How well do first-principles methods describe Nb2AuC (P63/mmc)?

Lattice constant a: lab: 3.175 Å (powder, X-ray diffraction) | calculated: r²SCAN 3.162 Å
Lattice constant c: lab: 14.062 Å (powder, X-ray diffraction) | calculated: r²SCAN 13.83 Å